Computed values

Q: What does SCAN give for trigonal GePb (P-3m1)?
A: The D(E) averaged from about 0.2 eV below to about 0.2 eV above E_F is 0.533 states/eV per atom and the Fermi-surface average of v_F is 7.446 10⁵ m/s.

Q: What does PBEsol give for CuPt-ordered InSb0.5As0.5 (R3m) (+1.2% isotropic strain within the (0001) plane) (remark: doubtful)?
A: The D(E) averaged from about 0.2 eV below to about 0.2 eV above E_F is 0.041 states/eV per atom.

Q: What does PBE give for La6CdInC2 (P4/mmm) (+0.8% biaxial strain in the (110) plane)?
A: The D(E) averaged from about 0.2 eV below to about 0.2 eV above E_F is 0.931 states/eV per atom.

Q: What does LDA give for trigonal CMoNTi (P3m1) (under uniaxial strain of +0.5% in the [0001] direction)?
A: The D(E) averaged from about 0.2 eV below to about 0.2 eV above E_F is 0.889 states/eV per atom and the Fermi-surface average of v_F is 2.590 10⁵ m/s.

Task: estimate the PBE result for tetragonal Mn3S2Se (I-4m2) (-1.2% isotropic strain within the (001) plane) (remark: not the ground state; doubtful).
Answer: D(E) averaged from about 0.2 eV below to about 0.2 eV above E_F 0.315 states/eV per atom and near-E_F spin polarization -29.32 %

Task: estimate the PBE result for Cu3Cd (Pmmm).
Answer: D(E) averaged from about 0.2 eV below to about 0.2 eV above E_F 0.291 states/eV per atom and Fermi-surface average of v_F 10.88 10⁵ m/s

Q: What does PBEsol give for monoclinic FeNi (C2/m)?
A: The D(E) averaged from about 0.2 eV below to about 0.2 eV above E_F is 0.868 states/eV per atom, the Fermi-surface average of v_F is 3.038 10⁵ m/s, the near-E_F spin polarization is -61.71 % and the largest on-site spin moment is 2.658 Bohr magnetons.
When FeNi (alloy, Fm-3m) is measured, the ordered moment is 2.6 μB (for Fe, neutron diffuse scattering).

Q: What does RPBE give for hexagonal ordered Hf0.5Ti0.5N (P-6m2)?
A: The D(E) averaged from about 0.2 eV below to about 0.2 eV above E_F is 0.260 states/eV per atom.

Q: What does PBE give for hexagonal NbReS4 (P-6m2) (at 1 GPa)?
A: The D(E) averaged from about 0.2 eV below to about 0.2 eV above E_F is 0.727 states/eV per atom.

Q: What does LDA give for hexagonal MnTe (under uniaxial strain of -1.5% in the [0001] direction) (remark: doubtful)?
A: The D(E) averaged from about 0.2 eV below to about 0.2 eV above E_F is 0.320 states/eV per atom.

Task: estimate the r2SCAN result for AlB2-type B2Nb (under uniaxial strain of +1.5% in the [1-100] direction).
Answer: D(E) averaged from about 0.2 eV below to about 0.2 eV above E_F 0.322 states/eV per atom, Fermi-surface average of v_F 8.477 10⁵ m/s, E(ε) − E(0) 3.518 meV/atom and axial stress under uniaxial loading (tensile positive) 7.684 GPa

Task: estimate the r2SCAN+D3(BJ) result for tetragonal Cu2PbS4Zn (I-4) (remark: doubtful).
Answer: D(E) averaged from about 0.2 eV below to about 0.2 eV above E_F 0.212 states/eV per atom

Q: What does PBEsol give for tetragonal CaLi2Si2 (I4/mmm) (at 6 GPa)?
A: The D(E) averaged from about 0.2 eV below to about 0.2 eV above E_F is 0.281 states/eV per atom.

Task: estimate the PBE result for cubic GdHgMgPt (F-43m) (at the lattice parameters of GdPtHgCd).
Answer: D(E) averaged from about 0.2 eV below to about 0.2 eV above E_F 0.631 states/eV per atom, Fermi-surface average of v_F 6.508 10⁵ m/s, near-E_F spin polarization -6.39 % and largest on-site spin moment 6.807 Bohr magnetons

Q: What does PBEsol give for tetragonal MoO6Te (P4/mmm) (at 3 GPa) (remark: doubtful: the average over energy may be far from the value at the Fermi level itself, and can even change the other way)?
A: The D(E) averaged from about 0.2 eV below to about 0.2 eV above E_F is 0.113 states/eV per atom.

Q: What does PBEsol give for beta-MnO2 (under uniaxial strain of -1% in the [001] direction)?
A: The D(E) averaged from about 0.2 eV below to about 0.2 eV above E_F is 0.253 states/eV per atom, the largest on-site spin moment is 2.399 Bohr magnetons, the E(ε) − E(0) is 1.101 meV/atom and the axial stress under uniaxial loading (tensile positive) is -3.598 GPa.
In the lab, unstrained MnO2 (rutile, P42/mnm) shows an ordered moment of 2.34 μB (for Mn, neutron scattering).

Q: What does PW91 give for HfMoN2 (P-6m2)?
A: The D(E) averaged from about 0.2 eV below to about 0.2 eV above E_F is 0.442 states/eV per atom and the Fermi-surface average of v_F is 4.507 10⁵ m/s.

Q: What does r2SCAN+rVV10 give for orthorhombic CuFeSeTe (Pmm2) (at the lattice parameters of MnFeSeTe)?
A: The D(E) averaged from about 0.2 eV below to about 0.2 eV above E_F is 0.620 states/eV per atom, the Fermi-surface average of v_F is 3.147 10⁵ m/s, the near-E_F spin polarization is -42.74 % and the largest on-site spin moment is 3.093 Bohr magnetons.

Q: What does LDA give for a 2D form of ReSSe (at the lattice parameters of WSSe)?
A: The D(E) averaged from about 0.2 eV below to about 0.2 eV above E_F is 1.041 states/eV per atom.

Q: What does PBEsol give for rhombohedral AgCrSeTe (R3m) (biaxially strained by +3% in the (0001) plane, cell otherwise fixed)?
A: The D(E) averaged from about 0.2 eV below to about 0.2 eV above E_F is 0.476 states/eV per atom, the Fermi-surface average of v_F is 3.371 10⁵ m/s, the near-E_F spin polarization is 99.21 %, the largest on-site spin moment is 2.951 Bohr magnetons, the E(ε) − E(0) is 16.86 meV/atom and the mean in-plane normal stress in the tension-positive convention is 3.361 GPa.

Q: What does GFN1-xTB (tight binding) give for hexagonal MoNbS4 (P-6m2) ([1-100] axis strained by +1%, remaining dimensions unchanged)?
A: The D(E) averaged from about 0.2 eV below to about 0.2 eV above E_F is 0.751 states/eV per atom, the E(ε) − E(0) is 0.768 meV/atom and the axial stress under uniaxial loading (tensile positive) is 1.261 GPa.

Q: What does rSCAN give for orthorhombic MnRu3 (Pmmm) (remark: doubtful)?
A: The D(E) averaged from about 0.2 eV below to about 0.2 eV above E_F is 0.956 states/eV per atom, the Fermi-surface average of v_F is 3.896 10⁵ m/s, the near-E_F spin polarization is 10.32 % and the largest on-site spin moment is 3.358 Bohr magnetons.

Q: What does revPBE+D3(BJ) give for hexagonal SeTe (P6_3mc) (remark: doubtful: it relaxed to a cell whose proportions differ from the given one's by over 8%)?
A: The D(E) averaged from about 0.2 eV below to about 0.2 eV above E_F is 0.447 states/eV per atom, the Fermi-surface average of v_F is 3.045 10⁵ m/s and the relative energy vs. the C2 polymorph is 521.4 meV/atom.

Task: estimate the PBE result for Ag3Bi (Pm-3m).
Answer: D(E) averaged from about 0.2 eV below to about 0.2 eV above E_F 0.291 states/eV per atom and Fermi-surface average of v_F 10.78 10⁵ m/s

Q: What does PW91 give for cubic Ru (Fm-3m)?
A: The D(E) averaged from about 0.2 eV below to about 0.2 eV above E_F is 1.118 states/eV per atom, the Fermi-surface average of v_F is 6.666 10⁵ m/s, the G_H is 186.1 GPa, the E_Hill is 464.3 GPa, the c11 is 471.9 GPa and the c12 is 223.9 GPa.
As measured, Ru (P63/mmc) has a Young's modulus of 430 GPa. As measured, Ru (hcp, P63/mmc) has a shear modulus of 173 GPa (298 K, annealed).

Task: estimate the PBEsol result for cubic Co4TaV (F-43m) (under uniaxial strain of -2.4% in the [001] direction).
Answer: D(E) averaged from about 0.2 eV below to about 0.2 eV above E_F 1.740 states/eV per atom, near-E_F spin polarization -1.97 %, largest on-site spin moment 0.104 Bohr magnetons, E(ε) − E(0) 6.024 meV/atom and axial stress under uniaxial loading (tensile positive) -7.034 GPa

Task: estimate the PBE+D3 result for Sb3Se2S (P-3m1) (remark: doubtful).
Answer: D(E) averaged from about 0.2 eV below to about 0.2 eV above E_F 0.451 states/eV per atom

Q: What does PBEsol give for monoclinic AsNb2P3Ta2 (Cm) (+2.4% isotropic strain within the (010) plane)?
A: The D(E) averaged from about 0.2 eV below to about 0.2 eV above E_F is 0.145 states/eV per atom, the E(ε) − E(0) is 17.48 meV/atom and the mean in-plane normal stress in the tension-positive convention is 7.419 GPa.

Q: What does PBEsol give for a 2D form of TaTe4W?
A: The D(E) averaged from about 0.2 eV below to about 0.2 eV above E_F is 0.658 states/eV per atom.

Task: estimate the PBE+D3(BJ) result for tetragonal CuO4Sn3 (P4mm) (-2.4% isotropic strain within the (100) plane).
Answer: D(E) averaged from about 0.2 eV below to about 0.2 eV above E_F 0.215 states/eV per atom, near-E_F spin polarization -2.98 %, largest on-site spin moment 0.450 Bohr magnetons, E(ε) − E(0) 7.681 meV/atom and mean in-plane normal stress in the tension-positive convention -2.891 GPa

Q: What does PBEsol give for Ga2TeSe (R-3m) (+2% biaxial strain in the (11-20) plane)?
A: The D(E) averaged from about 0.2 eV below to about 0.2 eV above E_F is 0.418 states/eV per atom, the E(ε) − E(0) is 5.573 meV/atom and the mean in-plane normal stress in the tension-positive convention is 2.018 GPa.

Task: estimate the PBEsol result for monoclinic AlBr2P2Sb (P2/m) (at 1 GPa).
Answer: D(E) averaged from about 0.2 eV below to about 0.2 eV above E_F 0.233 states/eV per atom